## 2H-gallium monosulfide, Re incorporated on the Ga sublattice, 1 in 16
N12 results
computed widest DOS gap near the Fermi level EF: 0.343 eV
computed E_LUMO − E_HOMO: 0.138 eV
lab value: undoped GaS (layered hexagonal, P63/mmc): band gap 2.52 eV (photoconductivity spectroscopy)

## potassium metaniobate (KNbO3) in Amm2, No. 38, neutral F at an interstitial site, 30-atom cell
HSE06 results
computed widest DOS gap near the Fermi level EF: 3.521 eV
computed E_LUMO − E_HOMO: 3.521 eV
M_tot per cell: 1 μB
largest atomic spin magnetic moment: 0.523 μB

## RuPS in P2_1/c, No. 14
DSH+SOC results
computed widest DOS gap near the Fermi level EF: 1.185 eV
computed E_LUMO − E_HOMO: 1.185 eV

## inverse perovskite Sr3SnO, Si incorporated on the Sn sublattice, 1 in 7
HISS results
computed widest DOS gap near the Fermi level EF: 0.344 eV
computed E_LUMO − E_HOMO: 0.344 eV